First-principles data

We ran Tersoff (force field) on hexagonal GaN (biaxial ε∥ = -0.75%, (0001) plane) and found that its volume is 11.3 Å^3/atom. Experiment gives unstrained GaN (P63mc) a volume of 11.52 Å³/atom (diffraction).

When Hf₄Ti₃N₇ (space group C2/m) is calculated with r2SCAN, the enthalpy of formation is -1.98 eV per atom.

We ran r2SCAN on Sr₃B₂Cr₃O₁₂ (space group P-62m) and found that its max. atomic spin moment ms is 2.230 Bohr magnetons.

We ran HSE06 on BaFeO3 (space group Pm-3m) (spins ferromagnetic) and found that its calculated band gap is 0.00 eV.